| Crystal | Space group | System | Functional | Remark | Result | measured |
|---|---|---|---|---|---|---|
| orthorhombic gadolinium aluminum germanide (Gd2Al3Ge4) | Cmce, no. 64 | - | PBE+U | - | E_form -0.43 eV per atom | - |
| GeSi2O6 | C222 | -0.8% uniaxial strain along [001] | GGA-PBE | - | E_strained − E_unstrained 0.246 meV atom⁻¹; uniaxial stress σ (positive in tension) -0.619 GPa | - |
| orthorhombic titanium tantalum niobium oxide (TiTa2NbO8) | Immm, no. 71 | - | PET-OMat-S (machine-learned potential) | - | volume per atom 11.9 Å3/atom | - |
| orthorhombic Hf3P2SSe2 | Amm2, no. 38 | pressure: 3 GPa | GGA-PBE | - | average DOS within approximately ±0.2 eV of the Fermi level 0.165 states/eV per atom | - |
| VNbMo2O10 | P4mm | - | GGA-PBE | - | E_form -2.20 eV per atom | - |
| tetragonal K-Mg-Bi compound KMgBi | P4/nmm, no. 129 | - | r2SCAN meta-GGA | - | a 4.899 Å; unit cell dimension c 8.394 Å; density 4.491 g cm⁻³; average nearest-neighbor distance ⟨d_NN⟩ 3.217 Å | a = 4.881, c = 8.377 Å (295 K, powder X-ray diffraction) |
| tetragonal Ag2O5SiV | P4/nmm, no. 129 | - | r2SCAN meta-GGA | - | largest single-site spin moment (m_max) 1.040 μB | - |
| monoclinic Li3O6SbZn2 | C2/m, no. 12 | - | HSE06@PBE | - | theoretical minimum vertical band gap 4.870 eV | - |
| Co2CrSi | Fm-3m | - | RPBE | - | average DOS within approximately ±0.2 eV of the Fermi level 0.541 states/eV per atom; ⟨v_F⟩ 2.021 10⁵ m/s; spin polarisation near the Fermi level 99.95 %; largest single-site spin moment (m_max) 1.973 μB | - |
| trigonal Al3NPSb | P3m1, no. 156 | uniaxial [11-20] strain of -1.5% | TPSS | - | average DOS within approximately ±0.2 eV of the Fermi level 0.250 states/eV per atom; E_strained − E_unstrained 0.690 meV atom⁻¹; uniaxial stress σ (positive in tension) -0.840 GPa | - |
| tetragonal lanthanum tantalum oxide (LaTaO4) | P-4m2, no. 115 | - | GGA-PBE | - | lowest optical phonon frequency at Γ (imaginary shown as negative) -213.3 cm⁻¹ | - |
| tetragonal Zr-Ag-In compound Zr2AgIn | P4mm, no. 99 | - | PET-OMat-S (machine-learned potential) | - | lowest optical phonon frequency at Γ (imaginary shown as negative) 101.6 cm⁻¹ | - |
| MgCu2-type Pt2Sr | - | - | GGA-PBE | - | average DOS within approximately ±0.2 eV of the Fermi level 0.675 states/eV per atom | - |
| cubic Au4FP | P-43m, no. 215 | - | PBE+D3(BJ) | - | volume per atom 22.5 Å3/atom | - |
| orthorhombic MgOSrTe | Cmcm, no. 63 | - | SevenNet-l3i5 (machine-learned potential) | without LO-TO splitting | highest Γ-point phonon frequency 621 cm⁻¹ | - |
| tetragonal strontium zirconium titanium oxide (Sr2ZrTiO6) | P4mm, no. 99 | at the lattice parameters of Ba2ZrTiO6 | HSE06 hybrid DFT | - | theoretical E_g 4.06 eV | - |
| rhombohedral tantalum molybdenum sulfide (Ta3MoS6) | R3, no. 146 | - | GGA-PBEsol | doubtful: the average over energy may be far from the value at the Fermi level itself, and can even change the other way | average DOS within approximately ±0.2 eV of the Fermi level 0.553 states/eV per atom | - |
| cubic Ge3N4 | I-43d, no. 220 | - | GLLB-SC | - | theoretical E_g 3.26 eV | - |
| rhombohedral cobalt nickel silicide (Co3NiSi4) | R3, no. 146 | pressure: 3 GPa | GGA-PBEsol | - | volumetric change -1.238 % | - |
| trigonal tungsten molybdenum nitride (WMoN2) | P-3m1, no. 164 | (11-20) biaxial strain, ε_∥ = +2%, ε_⊥ = 0 | GGA-PBEsol | - | average DOS within approximately ±0.2 eV of the Fermi level 0.468 states/eV per atom; ⟨v_F⟩ 7.035 10⁵ m/s; E_strained − E_unstrained 21.83 meV atom⁻¹; direction-averaged in-plane stress σ_ip (positive for tension) 17.87 GPa | - |
| trigonal Al4BN6Y | P3m1, no. 156 | - | HSE03 | - | theoretical E_g 3.49 eV | - |
| cubic Li-Pd-Ga compound Li2PdGa | F-43m, no. 216 | - | GGA-PBEsol | - | average DOS within approximately ±0.2 eV of the Fermi level 0.361 states/eV per atom; ⟨v_F⟩ 8.565 10⁵ m/s; ħω_p (directional average) 7.422 eV; directionally averaged resistivity–mean free path product 8.259 10⁻¹⁶ Ω m² | - |
| rhombohedral zirconium tin sulfide (ZrSn3S8) | R-3m, no. 166 | - | GGA-PBEsol | - | Debye temperature derived from elastic moduli 279.1 K | - |
| trigonal Co6Ge3Si3Ti | P3m1, no. 156 | - | RPBE | doubtful: it includes the strain energy of another functional's geometry | E_form -0.36 eV per atom | - |